Simulation summary

TiMoN$_2$ (space group P$\bar{6}$m2) | DFT-PBEsol | resistivity at 300 K: 57 μΩ cm
CaAl$_2$C$_2$ (space group P$\bar{3}$m1) | DFT-r2SCAN | volume: 13 Å³/atom
CuAl2-type AgIn$_2$ | DFT-PBEsol | resistivity from phonons at 300 K (in the basal plane): 9.646 μΩ cm | resistivity from phonons at 300 K (along c): 10.94 μΩ cm | electron-phonon coupling constant λ: 0.613 | electrons' mean free path at 300 K: 9.868 nm
δ-TiCu | DFT-PBEsol | elastic constant C13: 126.6 GPa | elastic constant C33: 209.5 GPa | elastic constant C44: 90.48 GPa | Drude plasma energy (mean over directions): 6.522 eV | Drude plasma energy (in the basal plane): 6.905 eV | Drude plasma energy (along c): 5.678 eV
BP (space group Fm-3m) | MS2 | volume: 10 Å³/atom [experiment: BP (F-43m): volume 11.68 Å³/atom (diffraction)]
cubic AlAs, +0.8% biaxial strain in the (111) plane | PBE+D3 | theoretical smallest direct gap: 1.713 eV [experiment: unstrained AlAs (zincblende, F-43m): smallest direct gap 2.95 eV (300 K)]
Li (space group Fm$\bar{3}$m) | PET-OMAD-S (machine-learned potential) | shear modulus (Hill average): 6.42 GPa | Young's modulus (Hill average): 16.61 GPa | energy relative to the bcc structure: -5.69 meV/atom | Poisson's ratio (Hill average): 0.294 [experiment: Li (Im-3m): Poisson's ratio 0.362; Li (phase not stated): shear modulus 4.24 GPa (83 K), Young's modulus 11.47 GPa (83 K)]
TiVB$_2$ (space group P4/mmm), on the lattice of TiVC2 | DFT-PBEsol | mean distance to the nearest neighbour: 2.096 Å | mean distance from the B site to its 6 nearest neighbours: 2.101 Å
Ba (space group Im-3m) | PET-OMAD-S (machine-learned potential) | shear modulus (Hill average): 5.26 GPa | Young's modulus (Hill average): 12.57 GPa | elastic constant C11: 13.07 GPa | elastic constant C12: 3.79 GPa | elastic constant C44: 5.72 GPa | Poisson's ratio (Hill average): 0.195 [experiment: shear modulus 5 GPa, Young's modulus 12.4 GPa (BCC, 298 K), C11 12.6 GPa (single crystal), C12 8 GPa (single crystal), C44 10 GPa (bcc), Poisson's ratio 0.276 (bcc (A2))]
Li$_2$O (space group Fm$\bar{3}$m), +2% biaxial strain in the (001) plane | DFT-HSE06 | theoretical band gap: 6.5 eV [experiment: unstrained Li2O (Fm-3m): band gap 8.0 eV]
Ru$_3$Mo (space group P4/mmm), on the lattice of W3Mo | AM05 | magnetic moment: 0.0 μB/atom
YScIn2N4 (space group I-4m2) | MACE-MPA-0 (machine-learned potential) | volume: 13 Å³/atom
rhombohedral Al$_4$C$_3$, -2.4% biaxial strain in the (0001) plane | PET-OMat-S (machine-learned potential) | lowest optical phonon at the zone centre (negative if imaginary): 157.8 cm⁻¹ | mean lattice thermal conductivity at 300 K: 29.85 W/(m K) | lattice thermal conductivity across the c axis at 300 K: 33.72 W/(m K) | lattice thermal conductivity along the c axis at 300 K: 22.10 W/(m K) | mean lattice thermal conductivity at 300 K with a single isotope of each element: 29.93 W/(m K)
BeTe (space group F-43m), +0.8% biaxial strain in the (001) plane | DFT-PBE | theoretical smallest direct gap: 3.707 eV [experiment: unstrained BeTe (zinc blende, F-43m): smallest direct gap 4.1 eV (300 K, optical reflection)]
NaLiCl$_2$ (space group P4/mmm) | DFT-HSE06 (remark: doubtful: it includes the strain energy of another functional's geometry) | energy of mixing from LiCl and NaCl in the Fm-3m structure: 37.18 meV/atom
B1 RbF | GW (G0W0 from PBE) | theoretical band gap: 9.0 eV [experiment: band gap 10.3 eV (NaCl structure)]
CaGaSiH (space group P3m1) | PBEsol on HSE06 bands with spin–orbit coupling | electron mobility at 300 K (mean over directions): 292.0 cm²/(V s) | electron mobility at 300 K (in the basal plane): 355.0 cm²/(V s) | electron mobility at 300 K (along c): 165.9 cm²/(V s) | hole mobility at 300 K (mean over directions): 414.3 cm²/(V s) | hole mobility at 300 K (in the basal plane): 459.6 cm²/(V s) | hole mobility at 300 K (along c): 323.8 cm²/(V s)
zincblende AlP (space group F$\bar{4}$3m), +2.25% shear strain between [001] and [110] | DFT-PBEsol | mean distance to the nearest neighbour: 2.362 Å | shortest distance from P to its first shell of neighbours: 2.362 Å | longest distance from P to its first shell of neighbours: 2.381 Å
HgF$_2$ (space group Fm$\bar{3}$m), at 1.5 GPa | PBE+SOC | hole mass (harmonic mean over directions): 2.235 m_e
cubic ScN | DFT (LDA) | density of states within about 0.2 eV of the Fermi level: 0.035 states/eV per atom
Sc$_4$SeN$_3$ (space group Pm$\bar{3}$m) | DFT-PBEsol | formation energy: -1.6 eV/atom
2H-SnS$_2$ (space group P$\bar{3}$m1), +0.5% biaxial strain in the (0001) plane | PBE+D3(BJ) | electron effective mass: 0.39 m_e
InAlPAs (space group P3m1), -1.2% biaxial strain in the (0001) plane | HSE06@PBE | theoretical smallest direct gap: 2.004 eV
Cd3HgS4 (space group P-4m2) | DFT-PBEsol | bulk modulus: 61 GPa
MoNbAlC (space group P$\bar{6}$m2) | SevenNet-l3i5 (machine-learned potential) | bulk modulus: 157 GPa
D022 VAl$_3$ (space group I4/mmm), +3% biaxial strain in the (001) plane, other dimensions held | DFT-r2SCAN | mean Fermi velocity: 2.173 10⁵ m/s | energy relative to the unstrained cell: 26.01 meV/atom | mean in-plane stress, positive in tension: 8.950 GPa
cubic BaSnO$_3$ (space group Pm$\bar{3}$m), at 5 GPa | GW (G0W0 from PBE) | theoretical band gap: 2.7 eV [experiment: BaSnO3 (perovskite, Pm-3m) at ambient pressure: band gap 3.1 eV]
rock-salt CaSe (space group Fm-3m), at 2 GPa | PET-OMAD-S (machine-learned potential) (remark: without LO-TO splitting) | highest zone-center phonon: 195 cm-1 [experiment: CaSe (Fm-3m) at ambient pressure: highest zone-centre phonon 168 cm⁻¹ (single crystal, infrared reflection)]
W$_2$CSi (space group P$\bar{6}$m2) | DFT-PBE | density of states within about 0.2 eV of the Fermi level: 0.329 states/eV per atom | mean Fermi velocity: 4.723 10⁵ m/s
CdZnTe$_2$ (space group P$\bar{4}$m2) | DFT-PBEsol (remark: without LO-TO splitting) | highest zone-center phonon: 183 cm-1
zincblende BN | RPBE | hole mass (harmonic mean over directions): 0.526 m_e
LaPd$_2$ (space group P6/mmm), on the lattice of LaCu2 | DFT-r2SCAN | theoretical band gap: 0.0 eV